DFT results

SevenNet-0 (machine-learned potential) run on Sr6Ag3AlSn2 (C2) finished: minimum optical phonon frequency ω_min at the Γ point (imaginary modes negative) = 46.19 cm-1
DFT-PBEsol run on In2GaBSbP3 (Pmm2) (remark: doubtful: the gap is so narrow that the bands may be inverted) finished: hole effective mass (harmonic mean over directions) = 0.133 m_e
DFT-PBEsol run on Zn6HfO8 (Fm-3m) (remark: doubtful) finished: direction-averaged optical dielectric constant = 5.082, n_∞ (orientational average) = 2.254
hybrid DFT (HSE06) run on TiGeN2O (Cc) finished: cell length a = 9.763 Å, length of lattice vector b = 5.987 Å, cell length c = 5.244 Å, D_calc = 3.565 g/cm3, mean nearest-neighbour distance = 1.795 Å, angle between the a and c axes of the conventional cell = 90.13 degrees
r²SCAN-L run on SrRuRhP2 (I-4m2) finished: ΔH_f = -0.99 eV per atom
r²SCAN+D3(BJ) run on Zn2F3I (Cm) finished: average electron effective mass = 0.44 m_e
DFT (r2SCAN) run on zinc-blende ZnSe (F-43m) finished: isotropic average of the lattice thermal conductivity tensor at room temperature = 20.43 W/m-K, Tr(κ_L)/3 at room temperature with zero isotopic mass variance = 21.67 W/m-K [experiment: thermal conductivity 19 W/(m K) (300 K)]
HSEsol run on ZrIn3 (I4/mmm), +2.4% biaxial strain in the (001) plane finished: minimum optical phonon frequency ω_min at the Γ point (imaginary modes negative) = 78.35 cm-1